Computed values

We ran HSE06+D3(BJ) on P substituting for Te (site 5 of 5) in La2Te5 (space group P21/m) (1 in 20) and found that its substitution energy is 1.2 eV.
We ran optPBE-vdW on a (100)-oriented ZnPt2Rh surface (space group I4/mmm) (d_slab = 7.7 Å) and found that its net moment is 0.0 μB per atom.
When VTaO5 (space group Pnma) is calculated with r2SCAN+rVV10, the calculated widest gap near the Fermi level is 2.556 eV and the calculated gap between filled and empty levels is 2.556 eV.
We ran r2SCAN on the (101) surface of Ta2Mo5 (space group I4/mmm) (9.4 Å film) and found that its calculated band gap is 0.0 eV.
When a (001)-oriented TiRbSe2 surface (space group C2/c) (d_slab = 11.0 Å) is calculated with GAM, the largest spin moment on one atom is 0.981 μB.
When Hg at the Ga position (site 1 of 5) in Ga7InSb8 (space group Pmm2) (site fraction 1/14) is calculated with r2SCAN, the lattice constant a is 4.363 Å, the lattice constant b is 8.765 Å, the lattice constant c is 12.48 Å, the mean distance from the doped site to its 4 nearest neighbours is 2.775 Å and the change in volume per atom is 0.785 %.
We ran LDA on a neutral Te vacancy (site 3 of 4) in a sheet of ReTe2 (36-atom cell) and found that its electron affinity is 4.0 eV.
We ran r2SCAN+SOC on Al6Ni2CoRu3 (space group Amm2) (remark: doubtful) and found that its density of states within about 0.4 eV of the Fermi level is 0.406 states/eV per atom.
We ran HSE06 on a neutral Au vacancy (site 1 of 3) in Sn5InAu3Ni3 (space group P3m1) (calculated in a cell of 36 atoms) and found that its density of states within about 0.4 eV of the Fermi level is 0.362 states/eV per atom.
When CaCsHF2 (space group P4/mmm) is calculated with vdW-DF-cx, the volume is 18 Å³ per atom.
We ran rev-vdW-DF2 on Cu4Sb4SeS3Te4 (space group Pm) and found that its volume is 25 Å³ per atom.
We ran OFR2 on Ta at the Al position (site 5 of 5) in Al3Ti (space group I4/mmm) (with 8.33% tantalum) and found that its density of states within about 0.4 eV of the Fermi level is 0.448 states/eV per atom.
When a (100)-oriented MoFr2OCl5 surface (space group I4mm) (d_slab = 3.6 Å) is calculated with HSE06, the ionization potential is 6.6 eV.
When a neutral Mg vacancy (10-fold site) in InAu2Mg4 (space group R-3m) (calculated in a cell of 28 atoms) is calculated with PBEsol, the density of states within about 0.4 eV of the Fermi level is 0.335 states/eV per atom.
We ran PBEsol on Re at the Mo position in CuPt2Mo (space group P4/mmm) (site fraction 1/8) and found that its substitution energy is 0.4 eV.
We ran PBEsol on Fe substituting for Ga in In3GaAs3Sb (space group P1) (1 in 4) (remark: doubtful: the moment doesn't fit the electron count, so bands are partly filled on this k-mesh) and found that its net spin moment of the cell is 4.481 μB and its largest spin moment on one atom is 3.117 μB.
We ran PET-OMat-S (machine-learned potential) on Ti6CSb2 (space group Fm-3m) and found that its bulk modulus is 128 GPa.
When a (10-10)-oriented Ni3Pt2Co surface (space group P-3m1) (d_slab = 4.6 Å) is calculated with HSE06, the density of states within about 0.2 eV of the Fermi level is 0.374 states/eV per atom and the spin polarisation near the Fermi level is -25.76 %.
In the lab, PbFeO3 (charge-ordered orthorhombic perovskite superstructure, Cmcm) shows an ordered moment of 3.8 μB (for Fe, 2 K, neutron powder diffraction). We ran rVV10 on PbFeO3 (space group R-3) and found that its density of states within about 0.4 eV of the Fermi level is 0.525 states/eV per atom, its spin polarisation near the Fermi level is -97.34 % and its largest spin moment on one atom is 1.567 μB.
We ran rev-vdW-DF2 on a (100)-oriented Mo2W2Ta3 surface (space group P-1) (d_slab = 8.1 Å) (remark: doubtful: it includes the strain energy of another functional's geometry) and found that its surface energy is 3.4 J/m².
When Al3Ta2 (space group Fdd2) is calculated with PBEsol, the density of states within about 0.2 eV of the Fermi level is 0.585 states/eV per atom.
We ran PBEsol on a neutral Ag-on-Ga antisite defect in GaAgSe2O8 (space group C2/m) (calculated in a cell of 48 atoms) (remark: doubtful: the moment doesn't fit the electron count, so bands are partly filled on this k-mesh) and found that its calculated widest gap near the Fermi level is 0.808 eV and its calculated gap between filled and empty levels is 0.000 eV.
When Ag at the Pd position in Pd2Ta (space group Immm) (site fraction 1/18) is calculated with r2SCAN, the substitution energy is 1.2 eV.
We ran HSE06 on a neutral S vacancy (site 2 of 5) in Zn5MgS5Se (space group Pm) (calculated in a cell of 24 atoms) and found that its calculated widest gap near the Fermi level is 2.145 eV and its calculated gap between filled and empty levels is 2.145 eV.